First-principles data

Compound, Symmetry, Case, Method, Result, measured
CdMgSeTe, Pmn2₁, -, LC-ωPBE, calculated E_g (direct) 6.656 eV, -
wurtzite-stannite Cu₂ZnSnS₄, -, at a pressure of 4 GPa, AM05, calculated E_g (direct) 0.527 eV, -
CO2, R-3c, at 1 GPa, DSH, calculated E_g (direct) 12.17 eV, -
C₂₆H₈Br₂F₁₄N₂O₄, P-1, -, HISS+SOC, calculated E_g (direct) 2.729 eV; orientationally averaged effective hole mass (harmonic average) 4.305 m₀, -
NaLiNb₂S₄, P-3m1, -, rVV10, calculated E_g (direct) 1.424 eV, -
K₄Li₂AlGaP₄, I222, "(001)-plane biaxial strain: +1.5%, cell clamped out of plane", HSE06 hybrid DFT, "calculated E_g (direct) 2.520 eV; E_strain 2.293 meV per atom; average in-plane normal stress (+ tensile, − compressive) 1.126 GPa", -
PbSrPBr, R3m, -, HSE06 hybrid DFT, calculated E_g (direct) 1.992 eV; median of the energy distribution of optical transitions 4.815 eV, -
Ag₃InAl₂Se₆, I2₁2₁2₁, -, HSEsol, calculated E_g (direct) 1.643 eV, -
ZnSb₂O₆, C2/m, with the lattice vectors of ZnV₂O₆, HSE06 hybrid DFT, calculated E_g (direct) 2.977 eV, "unstrained ZnSb2O6 (P42/mnm): band gap 3.35 eV (powder, UV-vis diffuse reflectance)"
AsS₂, P2₁, -, HSE06+D3(BJ), calculated E_g (direct) 1.878 eV, -
GaAl₄NAs₄, Imm2, -, HSE06 hybrid DFT, calculated E_g (direct) 0.665 eV, -
Pb₂CaB₆O₁₂, R-3, "biaxial ε_∥ = -0.75%, (0001) plane", revM11, calculated E_g (direct) 10.82 eV, -
PbCdS2, P3m1, at 2 GPa, DFT (PBEsol), calculated E_g (direct) 1.754 eV, -
Ca₂MgSi₂O₇, P-42₁m, -, DFT (PBEsol), calculated E_g (direct) 4.917 eV, -
NaCd₂InS₄, I-42m, with the lattice vectors of AgCd₂InS₄, DFT (PBEsol), calculated E_g (direct) 1.628 eV, -
CdSnP₂ chalcopyrite, -, -, B3LYP, calculated E_g (direct) 1.416 eV, band gap 1.17 eV
LiRa₂ReO₆, Fm-3m, -, HSE06 hybrid DFT, calculated E_g (direct) 3.236 eV, -
MgIn₂SiN₄, I-42m, "biaxial ε_∥ = +2.4%, (001) plane", HSE06 hybrid DFT, "calculated E_g (direct) 2.656 eV; orientationally averaged effective hole mass (harmonic average) 0.814 m₀; E_strain 7.485 meV per atom; average in-plane normal stress (+ tensile, − compressive) 3.912 GPa", -
Ba₄Ca₂SnGeTe₈, C2/m, -, r2SCAN meta-GGA, calculated E_g (direct) 1.896 eV, -
Si₂Ge₃, R3m, -, GFN1-xTB (tight binding), calculated E_g (direct) 0.956 eV, -
SiCl₃, R-3, -, HSE06+D3, calculated E_g (direct) 6.583 eV; median of the energy distribution of optical transitions 11.21 eV, -
Sr₂SnO₄, P4₂/ncm, "ε_[001] = -1%, uniaxial", DFT (PBEsol), calculated E_g (direct) 2.933 eV, "unstrained Sr2SnO4 (Cmce): optical gap 4.6 eV (roughly, at an unstated temperature, by optical absorption)"
SrCa3Ti4O12, Amm2, -, HSE12, calculated E_g (direct) 4.110 eV, -
Zn₂Pb₂GeO₈, C2/m, -, r2SCAN meta-GGA, calculated E_g (direct) 0.880 eV, -